Calculated properties

AuAgGa4 (Pmn21) | PET-OMAD-S (machine-learned potential) (remark: doubtful: it relaxed to a cell whose proportions differ from the given one's by over 8%) | ΔHf: -0.07 eV atom⁻¹
TiPt3Si3Ge (Pm), ε = +2% along [010], all other strain components zero | PBEsol | electronic density of states near the Fermi level (within about 0.2 eV): 0.553 states/eV per atom | energy difference ΔE with respect to the unstrained lattice: 3.707 meV atom⁻¹ | uniaxial stress (tension positive): 3.943 GPa
Cu2CdSiSe4 (I-4), +1.2% biaxial strain in the (001) plane | PBEsol | direction-averaged hole mass mh (harmonic mean): 0.163 mₑ | energy difference ΔE with respect to the unstrained lattice: 1.236 meV atom⁻¹ | mean biaxial stress (tension positive): 0.778 GPa
PdCu3As2 (P-4m2) | LDA | atomic volume: 14.0 Å³/atom
CsSnClI2 (Pmmm), uniaxial strain ε = -0.5% along [010] | PBE | atomic volume: 43.8 Å³/atom
Ta4W4SiCN4 (C222) | PBEsol | crystal density: 14.94 g/cm3 | mean nearest-neighbour distance: 2.116 angstrom | lattice constant a: 6.192 angstrom | unit-cell parameter b: 8.942 angstrom | lattice parameter c: 6.244 angstrom | average of the 5 shortest interatomic distances from the W site: 2.249 angstrom
Ge3CoP3 (P21) | PBE | atomic volume: 17.0 Å³/atom
tetragonal scheelite bismuth vanadate (I41/a), initial symmetry C2/c | PBE | atomic volume: 13.1 Å³/atom; vs experiment: BiVO4 (Pbcn): volume 13.46 Å³/atom (diffraction)
monoclinic ZrO2 (P21/c) | SevenNet-l3i5 (machine-learned potential) | atomic volume: 12.2 Å³/atom; vs experiment: volume 11.72 Å³/atom (diffraction)
YAl3N4 (Cmmm), ε_biax = +3% in the (001) plane | PBE0@PBE | theoretical direct band gap: 3.660 eV
Na (Im-3m), at 6 GPa | EAM (force field) | atomic volume: 25.7 Å³/atom; vs experiment: Na (Im-3m) at ambient pressure: volume 37.71 Å³/atom (5 K, diffraction)
Ti2Nb (P-3m1) | SCAN | electronic density of states near the Fermi level (within about 0.2 eV): 1.221 states/eV per atom